Crystal	Symmetry	System	lab value	Theory	Result
cubic In1 Ni2 Sb1	Fm-3m	-	-	MACE-MPA-0 (machine-learned potential)	formation energy 0.0 eV/atom
tetragonal BaTiO3	P4mm	+0.5% uniaxial strain along [100]	unstrained BaTiO3 (P4mm): volume = 12.86 Å³/atom (diffraction)	MACE-MPA-0 (machine-learned potential)	volume 13 Å³/atom
monoclinic ordered Sn0.25Si0.75O2	C2/m	-	-	r2SCAN	mean distance from the Sn site to its 6 nearest neighbours 2.009 Å
trigonal Mo3 N6 Nb1 Ti2	P3m1	-	-	r2SCAN	volume 10 Å³/atom